According to Tersoff (force field), 87R-CSi (-0.75% [1-100] uniaxial strain) has an average volume per atom of 10.3 Å3/atom. Experiment gives unstrained CSi (R3m) a volume of 10.34 Å³/atom (diffraction).

At the DFT-PBEsol level, BaHfS4Sr in No. 11 shows a m_h* (harmonic average over directions) of 1.251 m0.

At the HSE03+SOC level, La3AuN3 in P4/mmm (+2.25% uniaxial strain along [100]) shows an average volume per atom of 18.5 Å3/atom.

According to hybrid DFT (HSE06), Au2Se4SiZn in No. 31 (-3% strain along [001], no Poisson relaxation) has a calculated energy gap of 1.75 eV.

According to hybrid DFT (HSE06), La2FeHgO6 in R-3 (on the lattice of La2FeZnO6) (remark: doubtful: the run may have ended in a false, metastable or unconverged electronic or spin state) has a net magnetic moment μ of 0.20 μ_B/atom.

At the mBJ level, ordered Rb1.5K0.5CuSb in No. 6 (remark: doubtful) shows a m_h* (harmonic average over directions) of 2.749 m0.

According to DFT-PBEsol, Co3RuSc4 in No. 123 has an a-axis length of 3.104 Å, a c-axis length of 12.36 Å, a density of 6.381 g cm⁻³ and an average nearest-neighbour interatomic distance of 2.676 Å.

According to hybrid DFT (HSE06), CoNb2O6 in P42/mnm has a calculated energy gap of 3.15 eV.

According to hybrid DFT (HSE06), CaCu2LaPb2 in No. 164 has a density of states within about 0.2 eV of the Fermi energy of 0.360 states/eV per atom.

At the DFT-PBEsol level, Cs2TlAs in Amm2 shows an average volume per atom of 42.5 Å3/atom.

At the DFT (r2SCAN) level, Ba2Cu2BiAs in Pmma shows an energy difference ΔE with respect to the P-6m2 arrangement having 0% dissimilar-atom pairs of -12.67 meV atom⁻¹.

At the HSE12s level, AsSb in No. 51 (ordering with Pmma symmetry, 67% of pairs unlike) (remark: doubtful: it includes the strain energy of another functional's geometry) shows an energy per atom referenced to the Imm2 atomic arrangement of 52.83 meV atom⁻¹.

According to DFT (r2SCAN), WTeO6 in Cmmm has a distance from oxygen to the furthest atom in its first coordination sphere of 1.924 Å.

At the DFT (r2SCAN) level, C15 Ni2Sc (+2% [001] uniaxial strain) shows an average volume per atom of 13.5 Å3/atom. Experiment gives unstrained Ni2Sc (Fd-3m) a volume of 13.72 Å³/atom (diffraction).

According to DFT (r2SCAN), O6PbTeTi in No. 188 has a density of 6.256 g cm⁻³, an average nearest-neighbour interatomic distance of 2.004 Å, an a-axis length of 5.212 Å, a c-axis length of 10.80 Å and a mean bond length between the Ti site and its 6 nearest neighbours of 1.972 Å.

According to PET-MAD-S 1.6 (machine-learned potential), AlB4N5 in No. 82 (+1.5% [001] uniaxial strain) has an E_strained − E_unstrained of 2.587 meV atom⁻¹ and a longitudinal stress in uniaxial tension (+) or compression (−) of 8.178 GPa.

According to DFT (r2SCAN), Ti5CrMn6 in Immm (+1.5% uniaxial strain along [010]) has an a-axis length of 4.139 Å, a lattice constant b of 5.958 Å, a c-axis length of 12.36 Å, a density of 6.764 g cm⁻³, an average nearest-neighbour interatomic distance of 2.499 Å and a minimum first-shell coordination distance d_min of Ti of 2.498 Å.

According to hybrid DFT (HSE06), Al5Ir2Ta in No. 139 (remark: without LO-TO splitting) has a maximum zone-center phonon frequency (no LO-TO splitting) of 397 cm^-1.

At the hybrid DFT (HSE06) level, Al2C3MgNb6 in No. 8 (ordering with Cm symmetry, 33% of pairs unlike) (remark: doubtful: it includes the strain energy of another functional's geometry) shows a ΔE_f of -0.57 eV atom⁻¹.

At the DFT-PBEsol level, CaHPZn in No. 186 shows an a-axis length of 3.975 Å, a c-axis length of 9.456 Å, a density of 3.527 g cm⁻³ and an average nearest-neighbour interatomic distance of 2.036 Å.

According to PET-OMat-S (machine-learned potential), AlBiRu3Y in No. 187 has a ΔE_f of -0.06 eV atom⁻¹.

According to LAK, TiW4 in I4/m has a density of states within about 0.2 eV of the Fermi energy of 0.563 states/eV per atom.

According to MACE-MPA-0 (machine-learned potential), S2Se2Y3 in No. 12 (remark: without LO-TO splitting) has a maximum zone-center phonon frequency (no LO-TO splitting) of 269 cm^-1.

At the HSE03 level, ordered Sr0.5Ca1.5RuGa in No. 8 shows a calculated energy gap of 0.00 eV.